{"compound": "Mg4Hf4V3N11", "space_group": "C2/m", "method": "r2SCAN", "largest atom-resolved magnetic moment [Bohr magnetons]": 1.29, "net magnetization [T]": 0.00, "magnitude of the spin polarization at the Fermi level [%]": 0.00}
{"compound": "LaCo2As3", "space_group": "Pbcm", "method": "r²SCAN+rVV10", "remark": "the magnetic order is undecided", "largest atom-resolved magnetic moment [Bohr magnetons]": 0.96, "net magnetization [T]": 0.13, "magnitude of the spin polarization at the Fermi level [%]": 3, "energy of the lowest non-ferromagnetic order relative to the ferromagnetic state [meV per magnetic atom]": 1}
{"compound": "SrCuAsF7", "space_group": "P63mc", "method": "r2SCAN", "largest atom-resolved magnetic moment [Bohr magnetons]": 0.75, "net magnetization [T]": 0.00, "energy of the lowest non-ferromagnetic order relative to the ferromagnetic state [meV per magnetic atom]": -77}
{"compound": "marcasite lithium superoxide", "space_group": "Pnnm", "method": "r²SCAN+rVV10", "largest atom-resolved magnetic moment [Bohr magnetons]": 0.27, "net magnetization [T]": 0.00, "energy of the lowest non-ferromagnetic order relative to the ferromagnetic state [meV per magnetic atom]": -21}
{"compound": "LaCo2F7", "space_group": "Cm", "method": "r²SCAN+U", "remark": "the magnetic order is undecided", "largest atom-resolved magnetic moment [Bohr magnetons]": 2.64, "net magnetization [T]": 0.57, "energy of the lowest non-ferromagnetic order relative to the ferromagnetic state [meV per magnetic atom]": 0.0}
{"compound": "La4Cu3FeO12", "space_group": "R-3", "method": "r²SCAN+U", "largest atom-resolved magnetic moment [Bohr magnetons]": 3.72, "net magnetization [T]": 0.15, "energy of the lowest non-ferromagnetic order relative to the ferromagnetic state [meV per magnetic atom]": -216}
{"compound": "In2Cr2O7", "space_group": "Cc", "method": "r2SCAN", "largest atom-resolved magnetic moment [Bohr magnetons]": 1.69, "net magnetization [T]": 0.39, "energy of the lowest non-ferromagnetic order relative to the ferromagnetic state [meV per magnetic atom]": 13}
{"compound": "Mo2CoSn", "space_group": "P3", "method": "r2SCAN", "largest atom-resolved magnetic moment [Bohr magnetons]": 2.01, "magnitude of the spin polarization at the Fermi level [%]": 23}
{"compound": "FeCo3Rh4Si4", "space_group": "Pm", "method": "PBEsol", "remark": "the magnetic order is undecided", "largest atom-resolved magnetic moment [Bohr magnetons]": 1.08, "net magnetization [T]": 0.00, "magnitude of the spin polarization at the Fermi level [%]": 0.00, "energy of the lowest non-ferromagnetic order relative to the ferromagnetic state [meV per magnetic atom]": -3}
{"compound": "SrSc2O2", "space_group": "P4/mmm", "method": "r2SCAN", "remark": "the magnetic order is undecided", "largest atom-resolved magnetic moment [Bohr magnetons]": 0.10, "net magnetization [T]": 0.00, "magnitude of the spin polarization at the Fermi level [%]": 0.00, "energy of the lowest non-ferromagnetic order relative to the ferromagnetic state [meV per magnetic atom]": 0.0}
{"compound": "MnScTiO5", "space_group": "Cmc21", "method": "r²SCAN+U", "remark": "the magnetic order is undecided", "largest atom-resolved magnetic moment [Bohr magnetons]": 3.29, "net magnetization [T]": 0.48, "energy of the lowest non-ferromagnetic order relative to the ferromagnetic state [meV per magnetic atom]": 0.0}
{"compound": "MnZrF8", "space_group": "C2", "method": "r²SCAN+U", "remark": "the magnetic order is undecided", "largest atom-resolved magnetic moment [Bohr magnetons]": 2.41, "net magnetization [T]": 0.27, "energy of the lowest non-ferromagnetic order relative to the ferromagnetic state [meV per magnetic atom]": 0.0}
{"compound": "CaMn2Ge2H", "space_group": "P4/mmm", "method": "r2SCAN", "largest atom-resolved magnetic moment [Bohr magnetons]": 3.23, "net magnetization [T]": 0.00, "magnitude of the spin polarization at the Fermi level [%]": 0.00, "energy of the lowest non-ferromagnetic order relative to the ferromagnetic state [meV per magnetic atom]": -173}
{"compound": "Ag2RhSiSe5", "space_group": "P-1", "method": "r²SCAN+rVV10", "remark": "the magnetic order is undecided", "largest atom-resolved magnetic moment [Bohr magnetons]": 0.15, "net magnetization [T]": 0.00, "magnitude of the spin polarization at the Fermi level [%]": 57, "energy of the lowest non-ferromagnetic order relative to the ferromagnetic state [meV per magnetic atom]": 2}
{"compound": "TiTaFe2", "space_group": "Fm-3m", "method": "r2SCAN", "largest atom-resolved magnetic moment [Bohr magnetons]": 1.40, "net magnetization [T]": 0.22, "magnitude of the spin polarization at the Fermi level [%]": 59}
{"compound": "Ti3PtP2", "space_group": "Pnma", "method": "r²SCAN+rVV10", "remark": "the magnetic order is undecided", "largest atom-resolved magnetic moment [Bohr magnetons]": 0.16, "net magnetization [T]": 0.00, "magnitude of the spin polarization at the Fermi level [%]": 0.00, "energy of the lowest non-ferromagnetic order relative to the ferromagnetic state [meV per magnetic atom]": -2}
{"compound": "RuSi2O6", "space_group": "C2", "method": "r2SCAN", "largest atom-resolved magnetic moment [Bohr magnetons]": 1.98, "net magnetization [T]": 0.00, "energy of the lowest non-ferromagnetic order relative to the ferromagnetic state [meV per magnetic atom]": -4}
{"compound": "CrMn2SiC", "space_group": "Cmcm", "method": "PBEsol", "largest atom-resolved magnetic moment [Bohr magnetons]": 0.83, "net magnetization [T]": 0.00, "magnitude of the spin polarization at the Fermi level [%]": 0.00, "energy of the lowest non-ferromagnetic order relative to the ferromagnetic state [meV per magnetic atom]": -40}
{"compound": "Ir2Au3", "space_group": "I4/mmm", "method": "r2SCAN", "largest atom-resolved magnetic moment [Bohr magnetons]": 0.81, "net magnetization [T]": 0.00, "magnitude of the spin polarization at the Fermi level [%]": 0.00, "energy of the lowest non-ferromagnetic order relative to the ferromagnetic state [meV per magnetic atom]": -4}
{"compound": "Cu2CoTiS4", "space_group": "I-42m", "method": "r2SCAN", "largest atom-resolved magnetic moment [Bohr magnetons]": 2.28, "net magnetization [T]": 0.00, "energy of the lowest non-ferromagnetic order relative to the ferromagnetic state [meV per magnetic atom]": -8}
{"compound": "Cd3IrO6", "space_group": "P-31c", "method": "r2SCAN", "remark": "the magnetic order is undecided", "largest atom-resolved magnetic moment [Bohr magnetons]": 1.10, "net magnetization [T]": 0.00}
{"compound": "Hf2VN4", "space_group": "Cmcm", "method": "r2SCAN", "largest atom-resolved magnetic moment [Bohr magnetons]": 0.52, "net magnetization [T]": 0.01, "magnitude of the spin polarization at the Fermi level [%]": 46, "energy of the lowest non-ferromagnetic order relative to the ferromagnetic state [meV per magnetic atom]": -87}
{"compound": "Mn3CAs", "space_group": "P-4m2", "method": "r2SCAN", "largest atom-resolved magnetic moment [Bohr magnetons]": 3.31, "net magnetization [T]": 0.00, "magnitude of the spin polarization at the Fermi level [%]": 0.00, "energy of the lowest non-ferromagnetic order relative to the ferromagnetic state [meV per magnetic atom]": -177}
{"compound": "Bi3NiO6", "space_group": "P1", "method": "r²SCAN+U+rVV10", "remark": "the magnetic order is undecided", "largest atom-resolved magnetic moment [Bohr magnetons]": 1.68, "net magnetization [T]": 0.05, "energy of the lowest non-ferromagnetic order relative to the ferromagnetic state [meV per magnetic atom]": -1}
{"compound": "RuVO5", "space_group": "P2/c", "method": "r²SCAN+rVV10", "largest atom-resolved magnetic moment [Bohr magnetons]": 0.99, "net magnetization [T]": 0.00, "energy of the lowest non-ferromagnetic order relative to the ferromagnetic state [meV per magnetic atom]": -140.5}
{"compound": "LiCuMgCrO4", "space_group": "Cm", "method": "r²SCAN+U", "remark": "the magnetic order is undecided", "largest atom-resolved magnetic moment [Bohr magnetons]": 2.42, "net magnetization [T]": 0.00, "energy of the lowest non-ferromagnetic order relative to the ferromagnetic state [meV per magnetic atom]": -20}
{"compound": "YCo4Al", "space_group": "Cccm", "method": "r2SCAN", "largest atom-resolved magnetic moment [Bohr magnetons]": 1.89, "net magnetization [T]": 0.84, "magnitude of the spin polarization at the Fermi level [%]": 29, "energy of the lowest non-ferromagnetic order relative to the ferromagnetic state [meV per magnetic atom]": 77.8, "experimental value": "YCo4Al (alloy, P6/mmm): ordered moment 1 μB (for Co, 2 K, powder neutron diffraction); YCo4Al (alloy, P6/mmm): saturation moment per atom 0.7 μB (4 K, magnetisation to 9 T)"}
{"compound": "FeCoAl2", "space_group": "P4/mmm", "method": "r2SCAN", "largest atom-resolved magnetic moment [Bohr magnetons]": 2.09, "net magnetization [T]": 0.00, "magnitude of the spin polarization at the Fermi level [%]": 0.00, "energy of the lowest non-ferromagnetic order relative to the ferromagnetic state [meV per magnetic atom]": -14.8}
{"compound": "CuPdO2", "space_group": "P42/mmc", "method": "r²SCAN+U+rVV10", "largest atom-resolved magnetic moment [Bohr magnetons]": 0.60, "net magnetization [T]": 0.00, "magnitude of the spin polarization at the Fermi level [%]": 0.00, "energy of the lowest non-ferromagnetic order relative to the ferromagnetic state [meV per magnetic atom]": -21.5}
{"compound": "Hf2Zr2Mo3Mn5", "space_group": "P-6m2", "method": "r2SCAN", "largest atom-resolved magnetic moment [Bohr magnetons]": 3.34, "energy of the lowest non-ferromagnetic order relative to the ferromagnetic state [meV per magnetic atom]": -180}
{"compound": "Fe7V3O16", "space_group": "P1", "method": "r²SCAN+U", "remark": "the magnetic order is undecided", "largest atom-resolved magnetic moment [Bohr magnetons]": 3.91, "net magnetization [T]": 0.29, "energy of the lowest non-ferromagnetic order relative to the ferromagnetic state [meV per magnetic atom]": -78}
{"compound": "Nb2VN3", "space_group": "P-3m1", "method": "r2SCAN", "largest atom-resolved magnetic moment [Bohr magnetons]": 1.30, "net magnetization [T]": 0.00, "magnitude of the spin polarization at the Fermi level [%]": 0.00}